First-principles data

With RPBE, we obtain for 3C-CSi (remark: without LO-TO splitting) a highest Γ-point phonon frequency of 771 cm⁻¹. In experiments on it, the highest zone-centre phonon is 797.5 cm⁻¹ (3C (zinc blende), 292 K, FTIR reflectance).
With DFT (PBE), we obtain for a two-dimensional structure of BrCl3N4Si4 a computed minimum vertical band gap of 2.784 eV.
Calculations on NiSi2Zr (Pmc21) (+1.5% biaxial strain in the (100) plane) with MACE-MPA-0 (machine-learned potential) yield a mean atomic volume of 15.2 A^3/atom.
With DFT (PBE), we obtain for CrF6FeNa2 (C2/m) (-3% biaxial strain in the (001) plane, other dimensions held) a net spin moment of 0.76 μB per atom.
Calculations on O4TaY (P-4m2) with DFT-LDA (remark: doubtful) yield a harmonic mean of the directional hole effective masses of 1.267 m₀.
With PET-OMat-S (machine-learned potential), we obtain for BeSe2Zn (P3m1) (+1.5% shear strain between [1-100] and [0001]) (remark: without LO-TO splitting) a highest Γ-point phonon frequency of 495 cm⁻¹.
Calculations on rocksalt ClNa (at 2 GPa) with HSE06@PBE yield a computed minimum vertical band gap of 6.795 eV. Experimentally, ClNa (Fm-3m) at ambient pressure has a band gap of 9.0 eV.
Calculations on As2Ga2In2PSb (Pmm2) (+0.8% uniaxial strain along [001]) with DFT (PBEsol) yield a lattice constant a of 4.176 Å, a lattice parameter b of 8.369 Å, a unit cell dimension c of 5.986 Å, a density of 5.330 g/cm3, an average distance from each atom to its closest neighbor of 2.505 Å and a shortest As–neighbor distance in the first coordination shell of 2.491 Å.
With DFT (PBEsol), we obtain for ZrTaCN (P4/mmm) an enthalpy of formation of -1.24 eV atom⁻¹.
Calculations on N2TaW (Pmm2) (-0.5% biaxial strain in the (010) plane) with DFT (PBEsol) yield a mean atomic volume of 10.3 A^3/atom.
With r2SCAN+rVV10, we obtain for PdSn4 (Ccce) a mean atomic volume of 23.8 A^3/atom. In the lab, it shows a volume of 23.55 Å³/atom (diffraction).
Calculations on Fe5NiO8 (R-3m) (+0.5% biaxial strain in the (0001) plane) with DFT (PBE) (remark: not the ground state) yield an out-of-plane strain ε_⊥ for the (0001) orientation of -0.151 %.
Calculations on C8GeSi7 (P3m1) (-2.25% uniaxial strain along [0001], other dimensions held) with r2SCAN meta-GGA yield a harmonic mean of the directional hole effective masses of 0.671 m₀.
Calculations on 1T-Cl2Fe with rev-vdW-DF2 yield a lattice constant a of 3.472 Å, a unit cell dimension c of 5.819 Å, a density of 3.464 g/cm3, an average distance from each atom to its closest neighbor of 2.449 Å, a shortest Cl–neighbor distance in the first coordination shell of 2.449 Å and a longest Cl–X distance (X = first-shell neighbor) of 2.449 Å. In experiments on Cl2Fe (lawrencite, R-3m), the density is 3.16 g/cm³ (specific gravity).
With HSE06@PBE, we obtain for AlGaO3 (R3c) a computed band gap of 5.69 eV. In the lab, AlGaO3 (alloy, R-3c) shows a band gap of 6.45 eV (film, XPS energy-loss onset).
With BLYP, we obtain for WC-type NV (at 9 GPa) a total DOS at the Fermi energy of 0.161 states/eV per atom and a ΔH relative to the NaCl-type structure of -169.2 meV/atom.
Calculations on Co7Nb6 μ phase (+3% biaxial strain in the (0001) plane, other dimensions held) with PET-OMat-S (machine-learned potential) yield an E_strain of 31.62 meV/atom and an average in-plane stress (tensile positive) of 11.50 GPa.
Calculations on AlAsInP (R3m) (+0.8% biaxial strain in the (11-20) plane) with DFT-LDA yield an electron effective mass m* of 0.08 m₀.
Calculations on Co4LuY (F-43m) (-2% uniaxial strain along [110]) with DFT (PBE) yield a mean atomic volume of 14.9 A^3/atom.
With PBE+U, we obtain for O4TiV (Cmmm) an electronic density of states near the Fermi level (within about 0.2 eV) of 0.387 states/eV per atom, a spin polarization P close to the Fermi level of 100 % and a largest local magnetic moment (spin contribution) of 1.068 Bohr magnetons.
With CHGNet 0.3.0 (machine-learned potential), we obtain for cubic perovskite Br3CsPb (-1% uniaxial strain along [110]) an E_strain of 0.082 meV/atom and a longitudinal stress in uniaxial tension (+) or compression (−) of -0.056 GPa.
With DFT (PBEsol), we obtain for Lu2Ni12P7 (P-6) a lattice constant a of 8.914 Å, a unit cell dimension c of 3.607 Å, a density of 8.502 g/cm3, an average distance from each atom to its closest neighbor of 2.260 Å, a shortest Lu–neighbor distance in the first coordination shell of 2.804 Å and a longest Lu–X distance (X = first-shell neighbor) of 3.160 Å.
With PET-OMat-S (machine-learned potential), we obtain for LiCrPO4 (I-4) a VRH shear modulus G of 25.87 GPa, an isotropic Young's modulus in the Voigt–Reuss–Hill (VRH) scheme of 67.88 GPa, an elastic stiffness constant C11 of 123.7 GPa, an elastic stiffness constant C12 of 46.33 GPa, an elastic stiffness constant C13 of 42.54 GPa and an elastic stiffness constant C33 of 63.27 GPa.
Calculations on ClFe2P (P4mm) with rev-vdW-DF2 yield a mean atomic volume of 16.7 A^3/atom.
With DFT (PBE), we obtain for Al5Cr (P6322) (-1.5% biaxial strain in the (0001) plane) a lattice constant a of 4.756 Å, a unit cell dimension c of 8.814 Å, a density of 3.594 g/cm3, an average distance from each atom to its closest neighbor of 2.710 Å, a shortest Cr–neighbor distance in the first coordination shell of 2.705 Å and a longest Cr–X distance (X = first-shell neighbor) of 2.746 Å.
With GW (G₀W₀@PBE), we obtain for S2SeZn3 (P3m1) (at 1.5 GPa) a computed minimum vertical band gap of 2.507 eV.
With r2SCAN meta-GGA, we obtain for a sheet of GaSe a conduction band minimum below the vacuum level of 3.41 eV.
With HSE06@PBE, we obtain for AsGa2P (P3m1) (-2% biaxial strain in the (10-10) plane) a computed band gap of 1.41 eV. Experiment gives unstrained GaP0.5As0.5 (alloy, F-43m) a band gap of 2.05 eV.
Calculations on Ba2O9PbSn3 (P4/mmm) (+3% uniaxial strain along [100], other dimensions held) with r2SCAN meta-GGA yield an average distance from each atom to its closest neighbor of 2.238 Å, a shortest O–neighbor distance in the first coordination shell of 2.030 Å and a longest O–X distance (X = first-shell neighbor) of 2.121 Å.
Calculations on KLaHfBiO6 (F-43m) (on the lattice of KLaHfFeO6) with vdW-DF-C09 yield a computed band gap of 0.00 eV.
Calculations on GaS (R3m) (+3.6% uniaxial strain along [0001]) with PBE+D3(BJ) yield an electron effective mass m* of 0.48 m₀.
With DFT (PBEsol), we obtain for CoGeNi3Si3 (Pm) a shortest Ge–neighbor distance in the first coordination shell of 2.312 Å and a longest Ge–X distance (X = first-shell neighbor) of 2.660 Å.